- ZrV2C3 in I4/mmm: PBEsol (remark: without LO-TO splitting) highest optical phonon frequency at Γ 719 cm⁻¹
- InB3P4 in I-42m: GFN1-xTB (tight binding) bulk modulus B 120 GPa
- orthorhombic MoN<sub>2</sub>Ta in Imm2, No. 44: PBEsol ν<sub>VRH</sub> 0.247, longitudinal wave speed c<sub>L</sub> in a polycrystal 7.354 km/s, polycrystalline shear wave velocity 4.263 km/s, Debye temperature from elastic constants 648.0 K
- cubic AlAu<sub>2</sub>Ti in Fm-3m, No. 225: PBEsol (remark: doubtful) average Fermi velocity 4.245 10⁵ m/s
- HfSnO4 in I41/amd: PET-OMAD-S+D3(BJ) (machine-learned potential) V/N 12.7 Å3/atom
- tetragonal Ru<sub>2</sub>Si<sub>2</sub>Y in I4/mmm, No. 139: optB88-vdW calculated electronic band gap 0.00 eV
- NaCl-type lanthanum phosphide, P = 8 GPa: PBEsol V/N 24.5 Å3/atom [observed: LaP (Fm-3m) at ambient pressure: volume = 27.34 Å³/atom (diffraction)]
- cubic Be<sub>3</sub>Te<sub>4</sub>Zn in P-43m, No. 215: r²SCAN+D4 calculated electronic band gap 2.20 eV
- hexagonal N<sub>4</sub>Nb<sub>3</sub>V in P-6m2, No. 187: PBEsol E<sub>form</sub> -1.29 eV per atom
- rhombohedral Ag<sub>2</sub>In in R-3m, No. 166: PBEsol average Fermi velocity 11.49 10⁵ m/s, direction-averaged ω<sub>p</sub> 8.601 eV, ab-plane unscreened plasma frequency 8.768 eV, c-axis unscreened plasma energy 8.255 eV, direction-averaged resistivity scaling figure of merit (ρ<sub>0λ</sub>) 8.670 10⁻¹⁶ Ω m², basal-plane resistivity scaling figure of merit (ρ<sub>0λ</sub>) 8.132 10⁻¹⁶ Ω m²
- hexagonal Cu<sub>2</sub>TaTi in P-6m2, No. 187: EAM (force field) V/N 14.7 Å3/atom
- graphite (carbon) in P6<sub>3</sub>/mmc, No. 194, (0001) plane strained biaxially by +1%: rev-vdW-DF2 C<sub>44</sub> 11.44 GPa, energy relative to the unstrained structure 6.025 meV/atom, direction-averaged in-plane stress σ<sub>ip</sub> (positive for tension) 11.91 GPa, ν<sub>VRH</sub> 0.177 [observed: unstrained C (P63/mmc): C44 = 4.95 GPa (single crystal, 300 K); unstrained C (graphite, P63/mmc): Poisson's ratio = 0.31 (polycrystal, 298 K, isotropic graphite, extrapolated to zero porosity)]
- rock-salt PbTe in Fm-3m, +0.5% biaxial strain in the (001) plane: PBE energy relative to the unstrained structure 0.565 meV/atom, direction-averaged in-plane stress σ<sub>ip</sub> (positive for tension) 0.546 GPa
- rocksalt strontium telluride in Fm-3m, No. 225, P = 4 GPa: PBEsol lattice parameter along the a axis 6.414 Å, mass density 5.418 g/cc, nearest-neighbor distance averaged over all atoms 3.207 Å, minimum distance from Sr to its nearest neighbors 3.207 Å, d<sub>max</sub> from Sr to its first coordination shell 3.207 Å, (V − V<sub>0</sub>)/V<sub>0</sub> -8.810 % [observed: SrTe (rock salt, Fm-3m) at ambient pressure: a = 6.65 Å; SrTe (rock-salt, Fm-3m) at ambient pressure: density = 4.83 g/cm³]
- HfSiC2 in R3m, -1.2% biaxial strain in the (0001) plane: r2SCAN strain along the (0001) plane normal 0.607 %
- rock-salt HfN in Fm-3m, +2% uniaxial strain along [001]: optB86b-vdW basal-plane resistivity scaling figure of merit (ρ<sub>0λ</sub>) 6.504 10⁻¹⁶ Ω m², product of resistivity and electron mean free path along the c direction 6.906 10⁻¹⁶ Ω m², energy relative to the unstrained structure 7.608 meV/atom, uniaxial stress (+ tensile, − compressive) 10.58 GPa
- alpha-quartz silica in P3<sub>2</sub>21, No. 154: PBEsol mass density 2.578 g/cc, nearest-neighbor distance averaged over all atoms 1.621 Å, lattice parameter along the a axis 4.958 Å, lattice parameter c 5.453 Å, mean distance d<sub>avg</sub> of the 4 nearest atoms from the Si site 1.623 Å [observed: density = 2.65 g/cm³ (α-quartz (low quartz)), a = 4.913 Å (low quartz (α-quartz))]
- Ta2CuAl in P4/mmm: r2SCAN E<sub>form</sub> -0.09 eV per atom
- A15 GeMo<sub>3</sub>: PBEsol V/N 14.8 Å3/atom
- rhombohedral AlC<sub>2</sub>Zr in R-3m, No. 166: PBE E<sub>form</sub> -0.09 eV per atom
- Cu3Au-type Cu<sub>3</sub>Pt, [001] axis strained uniaxially by +2.4%: MEAM (force field) V/N 12.8 Å3/atom
- cubic niobium in Im-3m, No. 229: r2SCAN V/N 18.0 Å3/atom [observed: volume = 17.98 Å³/atom (diffraction)]
- YNiSb in F-43m: PBEsol V/N 20.5 Å3/atom [observed: volume = 20.96 Å³/atom (diffraction)]
- trigonal C<sub>2</sub>SiTi in P3m1, No. 156, [11-20] axis strained uniaxially by +0.75%: r2SCAN energy relative to the unstrained structure 0.540 meV/atom, uniaxial stress (+ tensile, − compressive) 2.042 GPa
- rhombohedral PbSe<sub>2</sub>Sn in R-3m, No. 166: LDA calculated electronic band gap 0.00 eV
- fluorite-type titanium hydride, (001) plane strained biaxially by -4.5%: r2SCAN calculated electronic band gap 0.00 eV [observed: unstrained TiH2 (Fm-3m): band gap = 0 eV (metallic, no gap)]
- delafossite copper gallium oxide in R-3m, No. 166, P = 15 GPa: PBEsol shear modulus (VRH average) 59.37 GPa, Young's modulus (Voigt–Reuss–Hill average) 164.0 GPa, C<sub>11</sub> 320.0 GPa, C<sub>12</sub> 131.3 GPa, C<sub>13</sub> 160.0 GPa
- trigonal AgSn in P-3m1, No. 164: BLYP (remark: doubtful) average Fermi velocity 9.558 10⁵ m/s
- 4H-Ag in P63/mmc, -4.5% biaxial strain in the (0001) plane: EAM (force field) V/N 16.2 Å3/atom [observed: unstrained Ag (P63/mmc): volume = 18.04 Å³/atom (diffraction)]
- trigonal Al<sub>2</sub>AsGaP<sub>2</sub> in P3m1, No. 156, (0001) plane strained biaxially by +1%: PBEsol+D3(BJ) average electron effective mass 0.32 m_0
- trigonal InN<sub>3</sub>ScY in P3m1, No. 156: PBEsol (remark: without LO-TO splitting) highest optical phonon frequency at Γ 587 cm⁻¹
- cubic Ag<sub>3</sub>Rh in Pm-3m, No. 221: PBE near-Fermi-level density of states (DOS, window half-width ≈ 0.4 eV) 0.790 states/eV per atom, ΔH<sub>mix</sub> from the Fm-3m end members Rh and Ag 219.5 meV/atom